DFT results

formula; symmetry; system; theory; remark; result; experimental value
Ga3P2N; Cc, no. 9; -; PBE0@PBE; -; theoretical smallest direct gap 2.612 eV; -
HfGeO4; Cmmm, no. 65; +1.5% uniaxial strain along [010]; HSE06@PBE; -; theoretical Eg 3.22 eV; -
Mg6BSi2; P-62m, no. 189; on the lattice of Ti6BSi2; PBE; -; density of states at the Fermi energy 0.261 states/eV per atom; -
Ge2SSe; R-3m, no. 166; -; LDA; -; "Hill-averaged shear modulus GH 55.86 GPa; polycrystalline Young's modulus (Hill) 133.4 GPa; second-order elastic constant C11 142.7 GPa; second-order elastic constant C12 28.71 GPa; second-order elastic constant C13 46.99 GPa; second-order elastic constant C33 122.0 GPa"; -
CdZnCl4; -; nanosheet; HSE06@PBE; -; theoretical smallest direct gap 5.396 eV; -
Pb2TiSnO6; Pmm2, no. 25; at 6 GPa; SCAN; -; theoretical Eg 2.94 eV; -
NbVW2; P2/m; -; PBE; -; "electronic density of states near the Fermi level (within about 0.2 eV) 0.810 states/eV per atom; mean Fermi velocity ⟨vF⟩ 4.785 10⁵ m/s; Hill-averaged shear modulus GH 76.89 GPa; polycrystalline Young's modulus (Hill) 208.1 GPa; νH 0.353; polycrystalline P-wave velocity 5.041 km/s"; -
BaS; Fm-3m, no. 225; on the lattice of PbS; MACE-MPA-0 (machine-learned potential); -; bulk modulus B0 86 GPa; unstrained BaS (6-coordinated): bulk modulus = 55.1 GPa
PbZrO2Se; P4mm, no. 99; -; GLLB-SC; -; theoretical smallest direct gap 3.923 eV; -
Ge2Si3; Cm, no. 8; -2% biaxial strain in the (010) plane; GFN1-xTB (tight binding); -; "total energy per atom referenced to zero strain 8.947 meV atom⁻¹; half-trace of the in-plane stress tensor (compression negative) -3.143 GPa"; -
L12 Ag3In; -; +0.8% biaxial strain in the (111) plane; PBE; -; V/N 19.1 Å³ per atom; unstrained Ag3In (Pm-3m): volume = 17.79 Å³/atom (diffraction)
SnGeSe4; -; nanosheet; PBE; -; "lattice constant a 3.748 Å; b-axis length 6.505 Å; average nearest-neighbour interatomic distance 2.626 Å; z_max − z_min of the atomic positions 3.139 Å"; -
GePbCSn; P-4m2; -2.4% biaxial strain in the (001) plane; PET-OMAD-S (machine-learned potential); -; V/N 22.4 Å³ per atom; -
Sn2Cd4Se3Te3; Cm, no. 8; -; PBEsol; -; V/N 25.9 Å³ per atom; -
CdPb3O4; -; nanosheet, +2.4% biaxial strain in its plane; PBEsol; doubtful; ionization potential 4.16 eV; -
GeSiC2; P-6m2, no. 187; at 4 GPa; optB88-vdW; -; V/N 14.2 Å³ per atom; -